Calculated properties

At the vdW-DF-C09 level, Pd₂Ge in P6₃/mmc (remark: doubtful: it includes the strain energy of another functional's geometry) shows a ΔHf of -0.4 eV per atom. According to HSE06+D3(BJ), C14H12O8S4 in P-1 (+1.2% uniaxial strain along [100]) has a calculated lowest direct bandgap of 1.639 eV and a direction-averaged hole mass mh (harmonic mean) of 2.164 mₑ. In experiments on SrF2 (Fm-3m) at ambient pressure, the volume is 15.54 Å³/atom (diffraction). According to DFT (r2SCAN), Ni2In-type SrF2 in P63/mmc (at 6 GPa) has a V/N of 13 Å³ per atom. At the rMS-RPBEl level, C₇H₈S in P2₁ (at 6 GPa) shows a calculated band gap Eg of 3.7 eV. According to PET-OMAD-S (machine-learned potential), h-ZrRuP in P-62m (+0.5% biaxial strain in the (11-20) plane) has an E_strained − E_unstrained of 0.793 meV/atom and a mean biaxial stress (tension positive) of 1.745 GPa. At the hybrid DFT (HSE06) level, Li2CuSbS4 in Pc (-1% biaxial strain in the (001) plane) shows a strong optical absorption onset E_onset at 10 μm⁻¹ of 2.491 eV, a reflectance (589 nm) of 22.29 %, an index of refraction n for 589 nm light of 2.788, an optical constant k at λ = 589 nm of 0.005, an index of refraction n for 193 nm light of 2.521 and an optical constant k at λ = 193 nm of 0.731. At the DFT (PBEsol) level, Ni₃Pt₅Si₄ in I-42m (ordering with I-42m symmetry, 42% of pairs unlike) shows a density of states within about 0.4 eV of the Fermi energy of 0.403 states/eV per atom and an energy difference ΔE with respect to the I-42m arrangement having 75% dissimilar-atom pairs of 19.56 meV/atom. At the r2SCAN+rVV10 level, orthorhombic GeS in Pnma (+5.4% shear strain between [010] and [001]) shows an average nearest-neighbor distance ⟨dNN⟩ of 2.403 Å, a shortest S–neighbor distance in the first coordination shell of 2.403 Å and a distance from S to its farthest first-shell neighbor of 2.443 Å. At the r2SCAN+rVV10 level, FeAg₃ in Pm-3m (remark: not the ground state) shows a net magnetization of 0.8 μ_B/atom. According to PET-OMat-S (machine-learned potential), Fe3Ni in Immm (at 2 GPa) has a V/N of 11 Å³ per atom. At the DFT (PBEsol) level, Ti₅Fe₄Rh in P4/mmm shows a c13 of 152.9 GPa, a c33 of 328.3 GPa, a c44 of 70.59 GPa, a max. atomic spin moment ms of 0.281 μB, a polycrystalline Poisson's ratio ν (Hill average) of 0.325 and a polycrystalline longitudinal elastic wave velocity vl of 6.568 km s⁻¹. According to hybrid DFT (HSE06), CoAuAg₄Sn₆ in P-3m1 has a density of states within about 0.4 eV of the Fermi energy of 0.340 states/eV per atom.